Calculated properties

Within r2SCAN+rVV10, TcOCl2 in C2/m, #12 is found to have a volume of 18.6 Å³/atom.

Within r2SCAN+U, Cs3MnF5 in I4/mcm, #140 is found to have a volume of 22.8 Å³/atom.

Within r2SCAN+rVV10, Cs2BeBr4 in P21/m, #11 is found to have a volume of 35.4 Å³/atom.

La2PtGe in P21/m, #11 was studied in r²SCAN, where its volume equals 26.8 Å³/atom.

Hf3Zn7Al2 in R-3m, #166 was studied in r²SCAN, where its volume equals 15.8 Å³/atom.

Within r2SCAN+rVV10, La3As2Se in Immm, #71 is found to have a volume of 29.0 Å³/atom.

Within r²SCAN, Ni4Cu in Immm, #71 is found to have a volume of 10.7 Å³/atom.

Within r²SCAN, Cs2AgCaF6 in P4/mmm, #123 is found to have a volume of 17.9 Å³/atom.

BaSrScO4 in I4mm, #107 was studied in r²SCAN, where its volume equals 15.8 Å³/atom.

InSbTe2 in R-3m, #166 was studied in r2SCAN+rVV10, where its volume equals 31.3 Å³/atom.

Within r²SCAN, URh6Pb in P4/mmm, #123 is found to have a volume of 15.9 Å³/atom.

Within r2SCAN+rVV10, C22H26N4O4 in P-1, #2 is found to have a volume of 8.7 Å³/atom.

Within r2SCAN+rVV10, C24H32CuN4O6 in P-1, #2 is found to have a volume of 8.8 Å³/atom.

Within r²SCAN, Ca6Zn2Sn in Immm is found to have a volume of 30.7 Å³/atom.

Experiment gives C13H14BN3O (P1) a volume of 10.20 Å³/atom (293 K, diffraction). Within r2SCAN+rVV10, C13H14BN3O in P1 is found to have a volume of 9.6 Å³/atom.

Within r²SCAN, V3Ni5 in Cmmm, #65 is found to have a volume of 11.3 Å³/atom.

Y2Ni3ZnGa4 in P-4m2, #115 was studied in r²SCAN, where its volume equals 16.4 Å³/atom.

CsTl2V3F12 in R-3m, #166 was studied in r2SCAN+U, where its volume equals 17.1 Å³/atom.

Rb2SrPuO4 in P2/m, #10 was studied in r²SCAN, where its volume equals 18.6 Å³/atom.

Within r2SCAN+U, K2U(PO4)2 in P-3, #147 is found to have a volume of 17.0 Å³/atom.

Within r²SCAN, TiPd6Te in P4/mmm, #123 is found to have a volume of 15.8 Å³/atom.

Within r2SCAN+rVV10, KNaTiBr6 in P312, #149 is found to have a volume of 32.4 Å³/atom.

AgAs2 in P21/c, #14 was studied in r²SCAN, where its volume equals 22.9 Å³/atom.

Within r²SCAN, NaDyPd6O8 in Pm-3, #200 is found to have a volume of 11.9 Å³/atom.

Within r2SCAN+rVV10, Fr2AgAsI6 in Fm-3m, #225 is found to have a volume of 39.8 Å³/atom.

YNiPb in Pnma, #62 was studied in r²SCAN, where its volume equals 21.1 Å³/atom.

TaNbW4Mo2 in P-4m2, #115 was studied in r²SCAN, where its volume equals 16.2 Å³/atom.

Within r²SCAN, CaSc2Cu3 in P4/mmm is found to have a volume of 18.5 Å³/atom.

Within r²SCAN, Rb2PuF7 in C2/c is found to have a volume of 16.2 Å³/atom.

La2ZnGa3Al4 in P-4m2 was studied in r²SCAN, where its volume equals 20.3 Å³/atom.

Ag3ThBr2Cl6 in C2/m, #12 was studied in r2SCAN+rVV10, where its volume equals 26.4 Å³/atom.

Within r2SCAN+rVV10, Sr4AsPCl2 in P2/m, #10 is found to have a volume of 30.1 Å³/atom.